Computed values

Calculations on trigonal BiGe₂InSe₅ in P3m1 with rev-vdW-DF2 yield an a-axis length of 4.009 Å and a unit-cell edge length c of 16.48 Å.
Calculations on the (100) surface of orthorhombic ordered In₀.₅Ga₀.₅As in Pmn2₁ (16.5 Å slab) with GGA-PBEsol yield an IP of 4.89 eV.
Calculations on trigonal Hg₂MgS₂Se in P3m1 with GGA-PBE yield a volume of 26.9 Å³ per atom.
Calculations on the neutral Al vacancy (V_Al) in wurtzite AlN ((0001)-oriented, in-plane biaxial strain of -0.5%, supercell size 36 atoms) with GGA-PBEsol yield an average outward breathing displacement of the defect's nearest neighbours of 0.181 Å and a largest host-atom relaxation distance of 0.217 Å.
Calculations on orthorhombic CoFePd₂ in Pmmm with r2SCAN meta-GGA yield a density of electronic states g(E) within roughly 0.4 eV on either side of the Fermi level of 0.687 states/eV per atom, a spin polarization P close to the Fermi level of -65.08 % and a max. atomic spin moment m_s of 3.332 Bohr magnetons.
With GGA-PBE, we obtain for tetragonal CN₄Nb₅ in I4/m an a-axis length of 7.039 Å, a unit-cell edge length c of 4.414 Å, a D_calc of 8.088 g/cm^3, a mean nearest-neighbour (NN) spacing of 2.180 Å and a minimum interatomic distance of 2.160 Å.
Calculations on triclinic O₁₂Si₃Ti₂Zr in P1 with PBE+U yield an alloy formation enthalpy from the P2 parent compounds TiSiO₄ and ZrSiO₄ of -1.887 meV/atom.
Calculations on the neutral Cs vacancy (V_Cs) in tetragonal CsF₃Hg in P4/mmm (referenced to the elemental phases, 30 atoms per supercell, biaxial ε_∥ = -1.2% in (001)) with DFT-LDA yield a defect formation enthalpy ΔH_f of 6.10 eV.
Calculations on orthorhombic ordered Ga₀.₅Al₀.₅P₀.₅Sb₀.₅ in I2₁2₁2₁ with GGA-PBE yield an a-axis length of 5.856 Å, a unit-cell parameter b of 5.856 Å and a unit-cell edge length c of 11.74 Å.
With RPBE, we obtain for Cu substituting for Fe (site 1 of 2) in Fe2CoNiB4 in Pm (12.5% Cu) a density of electronic states g(E) within roughly 0.4 eV on either side of the Fermi level of 0.458 states/eV per atom, a spin polarization P close to the Fermi level of -8.20 %, a total magnetic moment per cell of 1.212 Bohr magnetons and a max. atomic spin moment m_s of 0.678 Bohr magnetons.
As measured, CdI2 (P63mc) has a smallest direct gap of 3.8 eV (at an unstated temperature, by optical reflectivity, on a single crystal). Calculations on 6H-CdI₂ in P3̄m1 with vdW-DF yield a calculated E_g^dir of 2.295 eV.
With GGA-PBEsol, we obtain for the (010) surface of AlNbO4 in Pbcn (11.3 Å film) an IP of 6.83 eV.
Experiment gives HfO4Si (amorphous) a band gap of 6.0 eV. With PBE0, we obtain for monoclinic HfO₄Si in P2/c a calculated bandgap energy of 6.49 eV.
Calculations on Al substituting for Hg (Al_Hg) (site 1 of 2) in orthorhombic ordered Mg₀.₂Hg₀.₈Te in F222 (1 out of 12) with PET-OMAD-S (machine-learned potential) yield an energy of substitution of -0.52 eV.
With PET-OMat-S (machine-learned potential), we obtain for the (110) surface of orthorhombic Fe₂NiPt in Pmmm (4.2 Å slab) a surface energy per unit area of 1.85 J m⁻².
With r2SCAN meta-GGA, we obtain for monoclinic Hf₃N₆TiZr₂ in P2/m (remark: doubtful: it includes the strain energy of another functional's geometry) a heat of formation of -1.97 eV/atom.
Calculations on a (112̄0) surface slab of AlO₃Y (approximately 11 Å thick, indexed in the ordered unit cell, with Se on the outermost O sites) with revTPSS yield an EA of 4.31 eV.
Calculations on the (112̄0) surface of trigonal MoN₂Ta in P3m1 (7.7 Å slab) with GGA-PBEsol yield a mean nearest-neighbour (NN) spacing of 1.987 Å, a film thickness (nucleus to nucleus) of 6.752 Å and a minimum interatomic distance of 1.930 Å.
With GGA-PBE, we obtain for the (101̄1) surface of rhombohedral AgAl in R3̄m (7.7 Å slab) a mean nearest-neighbour (NN) spacing of 2.691 Å, a film thickness (nucleus to nucleus) of 6.730 Å and a minimum interatomic distance of 2.669 Å.
Measurements on NNb (phase not stated) find a work function of 3.92 eV. With GGA-PBEsol, we obtain for the (112̄0) surface of WC-type NNb in P6̄m2 (5.9 Å slab) a work function Φ of 4.07 eV.
With GGA-PBEsol, we obtain for Zr substituting for Ga (Zr_Ga) in orthorhombic AlGa₂N₃ in Immm (1 out of 10) an energy of substitution of -1.74 eV.
With MACE-MPA-0 (machine-learned potential), we obtain for monoclinic MoS₂Se₂Sn in Pm (remark: doubtful: it includes the strain energy of another functional's geometry) a heat of formation of -0.38 eV/atom.
Experiment gives bulk CdTe (F-43m) a band gap of 1.49 eV (300 K). With GGA-PBEsol, we obtain for the (110) surface of zinc-blende CdTe in F-43m (9.1 Å film) a calculated bandgap energy of 1.48 eV.
With GGA-PBEsol, we obtain for the (11-20) surface of WMoB4 in R3m (4.5 Å film) a work function Φ of 5.03 eV.